{"compound": "AgF", "space_group": "I4/mmm", "method": "SCAN", "density of states within about 0.4 eV of the Fermi level [states/eV per atom]": 0.116}
{"compound": "Ru2Pt", "space_group": "R32", "method": "GGA-PBE", "density of states within about 0.4 eV of the Fermi level [states/eV per atom]": 1.113}
{"compound": "MoSiC2", "space_group": "P63mc", "method": "GGA-PBEsol", "remark": "doubtful: the average over energy may be far from the value at the Fermi level itself, and can even change the other way", "density of states within about 0.4 eV of the Fermi level [states/eV per atom]": 0.448}
{"compound": "MnGa4", "space_group": "Im-3m", "experiment": "ordered moment = 0.8 μB (for Mn, at 1.5 K, by neutron powder diffraction, on a polycrystal)", "method": "GGA-PBE", "density of states within about 0.4 eV of the Fermi level [states/eV per atom]": 0.352, "largest spin moment on one atom [μB]": 1.209}